IrCuAl<sub>2</sub> in P4/mmm, #123, (100) biaxial strain, ε<sub>∥</sub> = -3%, ε<sub>⊥</sub> = 0 by PBE => lowest optical phonon at the zone centre (negative if imaginary) 132.6 cm⁻¹
TiFeO<sub>3</sub> in R3m, #160 by vdW-DF-C09 => magnetic moment 0.00 μB/atom
W<sub>3</sub>S<sub>5</sub>Se in Cm, #8 by LDA => theoretical band gap 0.80 eV
V<sub>2</sub>CN in P4/mmm, #123, biaxially strained by -1.6% in the (110) plane by PET-OMat-S (machine-learned potential) (remark: without LO-TO splitting) => highest zone-center phonon 664 cm-1
HfZrCrN<sub>3</sub> in Imm2, #44, external pressure of 6 GPa by PBE (remark: doubtful) => theoretical band gap 0.00 eV
CaCoOS in Cmcm, #63 by MACE-MPA-0 (machine-learned potential) => shear modulus (Hill average) 26.74 GPa, Young's modulus (Hill average) 71.86 GPa, Poisson's ratio (Hill average) 0.343, longitudinal speed of sound in a polycrystal 5.463 km/s, transverse speed of sound in a polycrystal 2.668 km/s, elastic Debye temperature 352.3 K
Cd5MgS3Se3 in P3m1 by r2SCAN => volume 26.6 Å³/atom
GeSb2Se4, sheet by r2SCAN => theoretical smallest direct gap 0.524 eV
Zn<sub>3</sub>S<sub>2</sub>Te in P3m1, #156 by SevenNet-0 (machine-learned potential) => bulk modulus 61 GPa
In2GaP3 in Imm2, +1.6% uniaxial strain along [010] by PBE => electron effective mass 0.07 m_e
wurtzite LiBr, -1.5% uniaxial deformation along [1-100] by PBEsol => lowest optical phonon at the zone centre (negative if imaginary) 38.72 cm⁻¹, mean electronic relative permittivity 2.850, long-wavelength refractive index (mean over directions) 1.688 [observed: unstrained LiBr (Fm-3m): electronic permittivity 3.2 (from n squared); unstrained LiBr (cubic, Fm-3m): refractive index 1.784 (at 589 nm)]
EuReSbBi in I4/mmm, #139 by PBEsol => volume 24.0 Å³/atom
BaSrHfSnO<sub>6</sub> in P4<sub>2</sub>/mmc, #131 by PBEsol => density 7.382 g/cm³, mean distance to the nearest neighbour 2.224 Å, lattice constant a 5.803 Å, lattice constant c 8.257 Å
BaSrHf2O6 in P4/mmm by PBE => volume 14.6 Å³/atom
CsPbBr<sub>2</sub>I in Amm2, #38, +1.5% uniaxial deformation along [100] by PBE => electron effective mass 0.22 m_e
cubic BAs in F-43m, +3.38% shear strain between [110] and [001] by r2SCAN => hole mass (harmonic mean over directions) 0.234 m_e, energy relative to the unstrained cell 7.695 meV/atom, shear stress 5.318 GPa
Nb2Se5 in I4/mmm, at 3 GPa by PBE => change in volume -7.663 %
ordered Ge<sub>0.5</sub>Si<sub>0.5</sub>O<sub>2</sub> in Cmmm, #65, (001) biaxial strain, ε<sub>∥</sub> = +1.5%, ε<sub>⊥</sub> = 0 by PBE0@PBE => theoretical smallest direct gap 4.937 eV
HfZrN2 in C2/m by r2SCAN+rVV10 => density of states within about 0.2 eV of the Fermi level 0.233 states/eV per atom
SnHfO3 in R-3, -3% biaxial strain in the (0001) plane by r2SCAN+rVV10 => volume 16.3 Å³/atom
ordered Si<sub>0.5</sub>Ge<sub>0.5</sub> in Pmma, #51, biaxially strained by -1% in the (010) plane by Tersoff (force field) (remark: without LO-TO splitting) => highest zone-center phonon 527 cm-1 [observed: Si0.5Ge0.5 (diamond-type random alloy, Fd-3m): highest zone-centre phonon 490 cm⁻¹ (film, 300 K, Raman scattering)]
CoNi<sub>3</sub>Si<sub>8</sub> in R-3m, #166 by BLYP (remark: doubtful: it includes the strain energy of another functional's geometry) => formation energy -0.13 eV/atom
WTiO<sub>4</sub> in Cmmm, #65, (010) biaxial strain, ε<sub>∥</sub> = +3%, ε<sub>⊥</sub> = 0 by TPSS => density of states within about 0.2 eV of the Fermi level 0.677 states/eV per atom
ThBi in Pm-3m, #221 by PBEsol => elastic constant C44 36.65 GPa, Poisson's ratio (Hill average) 0.346, longitudinal speed of sound in a polycrystal 3.102 km/s, transverse speed of sound in a polycrystal 1.504 km/s, elastic Debye temperature 163.1 K